DFT results

Al5ZnIr6(0 0 1) (Immm, #71)
functional: RPBE
RPBE-calculated hydrogen adsorption energy ΔE_H*: -0.52 eV
adsorption energy of OH calculated with the RPBE functional: -0.07 eV
RPBE ΔΔE_ads (H − OH): -0.45 eV

RhNaSi (P4/nmm, #129)
functional: r²SCAN
density: 4.53 g/cm³
decomposition energy ΔE_d (compound minus competing phases): -8 meV per atom
cohesive energy: 4.33 eV/atom
DOS(E_F): 0.18 per eV per atom

Ag33Sr20 (Immm, #71)
functional: r2SCAN+rVV10
density: 6.07 g/cm³
decomposition energy ΔE_d (compound minus competing phases): 27 meV per atom
cohesive energy: 2.94 eV/atom
DOS(E_F): 0.38 per eV per atom

Sc2NiAs (Cmcm), (010) surface, no spin
functional: r²SCAN
specific surface energy: 0.7 J/m2

Zn4Pd30As (Pmmm, #47)
functional: r²SCAN
V/N: 15 Å3/atom

N-melilite (Y2Si3O3N4)
functional: PBEsol ΔSCF, scaled to measurement
estimated energy of the first Ce³⁺ 4f–5d absorption band: 2.84 eV

NaAg3O4 (P21/c)
functional: r²SCAN
first-step weight loss due to O2 release: 7.8 %

AgTaS3 (Pnma), interstitial H
functional: a hydrogen-like model (on r2SCAN's band mass)
remark: a hydrogen-like estimate
donor level below the CBM: 0.13 eV
ionization energy of the deepest defect level, measured from the nearer band edge: 0.13 eV

Ta3ScC3 (Cmcm, #63)
functional: GGA-PBEsol
V/N: 13 Å3/atom

Sc2O3 (R-3c, #167)
functional: PBE0
net spin moment: 0.0 Bohr magnetons per atom

Al6MgGeP8 (Pm, #6)
functional: r²SCAN
computed energy band gap: 1.7 eV

CsCl-type BeNi(1 1 0), no spin
functional: r²SCAN
specific surface energy: 2.5 J/m2

GaIr2Ta2As(1 1 0) (I-42d, #122)
functional: r²SCAN
specific surface energy: 2.5 J/m2

CdSrB2O5(1 1 0) (C2/c, #15)
functional: r²SCAN
specific surface energy: 0.6 J/m2

AlGeSe (R-3m, #166), carriers: holes
functional: HSE
m_h* in the lightest direction (HSE06): 0.18 m0
valence-band DOS effective mass m_d* from HSE06: 0.72 m0
assured HSE06 hole DOS effective mass: 0.72 m0
N_v*K* for holes (HSE06): 4.2
assured N_v*K* for holes (HSE06): 4.2
smallest HSE06-calculated vertical energy distance from the hole band to the next band near the VB edge: 0.18 eV

Hf5Ge3 (P63/mcm, #193)
functional: r²SCAN
formation enthalpy: -0.7 eV/atom